{"formula": "In2GaSb3Se9", "case": "sheet", "xc": "LDA", "remark": "doubtful", "electron affinity χ [eV]": 4.50}
{"formula": "CrN", "sg": "I4/mmm", "case": "+2.4% biaxial strain in the (001) plane, other dimensions held", "xc": "PBE", "maximum site-projected spin moment [Bohr magnetons]": 2.463, "strain energy [meV/atom]": 19.52, "direction-averaged in-plane stress σip (positive for tension) [GPa]": 14.18, "experiment": "unstrained CrN (orthorhombic antiferromagnetic, Pnma): ordered moment = 2.36 μB (for Cr, neutron diffraction)"}
{"formula": "K2ReF4Cl2", "sg": "P4/mmm", "case": "at 4.5 GPa", "xc": "PBE", "volume per atom [A^3/atom]": 18.2}
{"formula": "NbTaAg2O6", "sg": "R-3, No. 148", "case": "[0001] axis strained uniaxially by +2%", "xc": "PBEsol", "volume per atom [A^3/atom]": 12.0}
{"formula": "SnSi2", "sg": "I4/mmm", "xc": "PBEsol", "volume per atom [A^3/atom]": 18.7}
{"formula": "TiHfCr2N4", "sg": "P2/m, No. 10", "xc": "revPBE", "remark": "doubtful", "magnetization M [μ_B/atom]": 0.52}
{"formula": "GaAlAs2", "sg": "Cm", "case": "+1% biaxial strain in the (001) plane", "xc": "r2SCAN", "mh* (harmonic average over directions) [m_0]": 0.232, "strain energy [meV/atom]": 1.930, "direction-averaged in-plane stress σip (positive for tension) [GPa]": 1.381}
{"formula": "AgLa", "sg": "Pm-3m, No. 221", "xc": "PBEsol", "bulk modulus K [GPa]": 58, "experiment": "bulk modulus = 48.9 GPa (270 K, from measured elastic constants)"}